DFT results

| compound | symmetry | measured | functional | remark | result |
|---|---|---|---|---|---|
| HgMoO4 | C2/c | - | G0W0 with the Bethe-Salpeter equation (from r2SCAN) | estimated for the indirect exciton, with the direct one at 3.71 eV | calculated optical bandgap at the G0W0/BSE level 3.49 eV |
| BaSn$_{3}$S$_{4}$ | P2$_{1}$/m | - | G0W0 with the Wannier-Mott model (from r2SCAN) | with the binding by the Wannier-Mott model | calculated optical bandgap at the G0W0/BSE level 1.72 eV; G0W0-BSE energy of the first direct exciton 1.72 eV |
| Tl$_{2}$B$_{2}$Se$_{7}$ | C2/c | - | G0W0 with the Wannier-Mott model (from r2SCAN) | estimated for the indirect exciton, with the direct one at 2.44 eV, and with the binding by the Wannier-Mott model | calculated optical bandgap at the G0W0/BSE level 2.35 eV |
| ZnGaAlO$_{4}$ | Imma | - | G0W0 with the Bethe-Salpeter equation (from r2SCAN) | estimated for the indirect exciton, with the direct one at 5.77 eV | calculated optical bandgap at the G0W0/BSE level 5.65 eV |
| scheelite-type BaWO4 | I41/a | - | G0W0 with the Bethe-Salpeter equation (from r2SCAN) | - | calculated optical bandgap at the G0W0/BSE level 5.23 eV; G0W0-BSE energy of the first direct exciton 5.29 eV; calculated electron–hole binding energy counted in the optical gap E$_{opt}$ 2.11 eV |
| Hf$_{3}$SnO$_{8}$ | P2 | - | G0W0 with the Bethe-Salpeter equation (from r2SCAN) | estimated for the indirect exciton, with the direct one at 5.61 eV | calculated optical bandgap at the G0W0/BSE level 5.47 eV |
| hemimorphite (Zn$_{4}$Si$_{2}$O$_{7}$(OH)$_{2}$·H$_{2}$O) | - | - | G0W0 with the Bethe-Salpeter equation (from r2SCAN) | estimated for the indirect exciton, with the direct one at 5.97 eV | calculated optical bandgap at the G0W0/BSE level 5.71 eV |
| ZnAl2Se2S2 | Imma | - | G0W0 with the Wannier-Mott model (from r2SCAN) | estimated for the indirect exciton, with the direct one at 3.13 eV, and with the binding by the Wannier-Mott model | calculated optical bandgap at the G0W0/BSE level 3.01 eV |
| Hf15SiO32 | P1 | - | G0W0 with the Bethe-Salpeter equation (from r2SCAN) | - | calculated optical bandgap at the G0W0/BSE level 5.71 eV; calculated electron–hole binding energy counted in the optical gap E$_{opt}$ 0.64 eV |
| Zn$_{2}$SnS$_{4}$ | I$\bar{4}$2m | - | G0W0 with the Wannier-Mott model (from r2SCAN) | with the binding by the Wannier-Mott model | calculated optical bandgap at the G0W0/BSE level 3.19 eV; G0W0-BSE energy of the first direct exciton 3.19 eV |
| pseudowollastonite-type SrSiO$_{3}$ | - | - | G0W0 with the Bethe-Salpeter equation (from r2SCAN) | - | calculated optical bandgap at the G0W0/BSE level 6.98 eV; G0W0-BSE energy of the first direct exciton 7.04 eV; calculated electron–hole binding energy counted in the optical gap E$_{opt}$ 0.85 eV |
| BaGa$_{2}$GeSe$_{6}$ | P1 | BaGa2GeSe6 (R3): band gap 2.38 eV | G0W0 with the Wannier-Mott model (from r2SCAN) | with the binding by the Wannier-Mott model | calculated optical bandgap at the G0W0/BSE level 3.22 eV; G0W0-BSE energy of the first direct exciton 3.22 eV |
| K2HfO3 | P63/mcm | - | G0W0 with the Bethe-Salpeter equation (from r2SCAN) | - | calculated optical bandgap at the G0W0/BSE level 5.78 eV; G0W0-BSE energy of the first direct exciton 5.78 eV; calculated electron–hole binding energy counted in the optical gap E$_{opt}$ 0.72 eV |
| CaPo | Fm-3m | - | G0W0 with the Wannier-Mott model (from r2SCAN) | estimated for the indirect exciton, with the direct one at 3.04 eV, and with the binding by the Wannier-Mott model | calculated optical bandgap at the G0W0/BSE level 2.89 eV |
| LaYO$_{3}$ | Ibca | - | G0W0 with the Bethe-Salpeter equation (from r2SCAN) | - | calculated optical bandgap at the G0W0/BSE level 5.31 eV; G0W0-BSE energy of the first direct exciton 5.31 eV; calculated electron–hole binding energy counted in the optical gap E$_{opt}$ 0.45 eV |
| rutile GeO2 | P42/mnm | band gap 4.68 eV (rutile, 10 K, optical absorption) | G0W0 with the Bethe-Salpeter equation (from r2SCAN) | - | calculated optical bandgap at the G0W0/BSE level 4.28 eV; G0W0-BSE energy of the first direct exciton 4.28 eV; calculated electron–hole binding energy counted in the optical gap E$_{opt}$ 0.22 eV |
| Zn$_{2}$GeS$_{4}$ | I$\bar{4}$2m | - | G0W0 with the Wannier-Mott model (from r2SCAN) | with the binding by the Wannier-Mott model | calculated optical bandgap at the G0W0/BSE level 3.89 eV; G0W0-BSE energy of the first direct exciton 3.89 eV |